Calculated properties

compound	space group	system	theory	remark	ΔEf [eV atom⁻¹]	measured
ordered Cd0.5Hg0.5Te	P3m1	-	PET-OMat-S (machine-learned potential)	-	-0.31	-
wolframite-type GaTaO4	P2/c	-	N12	doubtful: it includes the strain energy of another functional's geometry	-2.44	-
Y5PtS4	I4/mmm	-	hybrid DFT (HSE06)	doubtful: it includes the strain energy of another functional's geometry	-2.01	-
rhombohedral BaBiO3	R-3	-	DFT (PBEsol)	-	-1.90	-
MgSc6Ir5	Immm	-	vdW-DF2	doubtful: it includes the strain energy of another functional's geometry	-0.98	-
BaNiSn	P213	-	DFT (r2SCAN)	-	-0.49	-
Sc6RuP2	P-62m	-	MACE-MPA-0 (machine-learned potential)	-	-0.86	-
CsRbKCdF5	Imm2	-	DFT (r2SCAN)	-	-2.81	-
Ca5Ag	P4/mmm	-	PET-OMAD-S (machine-learned potential)	-	-0.09	-
Cd2HgO3	Cc	-	r²SCAN+D3(BJ)	-	-0.97	-
ZrMoSe4	Cm	-	rVV10	-	-0.83	-
Hf4NiSi	P4/mcc	-	rMS-RPBEl	doubtful: it includes the strain energy of another functional's geometry	-0.51	-
Ag3TeS3	P21/m	-	DFT (r2SCAN)	-	-0.03	-
AcLaTl2Te4	P2/m	-	DFT (r2SCAN)	-	-1.36	-
Rb4IrO4	C2/m	-	DFT (r2SCAN)	-	-1.35	-
VZrCN	R-3m	-	MACE-MPA-0 (machine-learned potential)	-	-0.93	-
YPdGa	Pnma	-	DFT (r2SCAN)	-	-0.96	-
Ta5Rh	P4/mmm	-	DFT (r2SCAN)	-	-0.20	-
ordered In0.4Al0.6Sb	Imm2	-	SCAN+rVV10	doubtful: it includes the strain energy of another functional's geometry	-0.16	-
Sc2NbVO8	Amm2	-	DFT (PBEsol)	-	-3.00	-
NiPtAl	Pnma	-	mBEEF	-	-0.84	-
CsBr3	R-3m	-	DFT (PBEsol)	-	-1.14	CsBr3 (Pnma): formation enthalpy = -432.6 kJ/mol (298.15 K, National Bureau of Standards evaluation of measurements)
BaSn3	I4/mmm	-	MACE-MPA-0 (machine-learned potential)	-	-0.43	BaSn3 (P63/mmc): formation enthalpy = -194.6 kJ/mol
MgCu2SiTeS3	Pmn21	-	DFT (r2SCAN)	-	-0.68	-
ordered ZrIrSi0.75Ge0.25	Pm	-	DFT (PBEsol)	-	-1.12	-
GeO	Pmn21	nanosheet, 1 layer	rVV10	-	-1.21	-
Ti5IrGa2	I4/mmm	-	r²SCAN+D3(BJ)	-	-0.57	-
Sc2IrPt3	R-3m	-	DFT (r2SCAN)	-	-0.94	-
NbVO5	P21/m	-	r²SCAN+D3(BJ)	-	-2.64	-
ordered Cd0.2Hg0.8S0.2Se0.8	Imm2	-	MS0	doubtful: it includes the strain energy of another functional's geometry	-0.28	-
PdTa2Te6	C2/m	-	r²SCAN+rVV10	-	-0.39	-
ordered Ba0.5Sr0.5Cu3O4	Immm	-	DFT (r2SCAN)	-	-1.32	-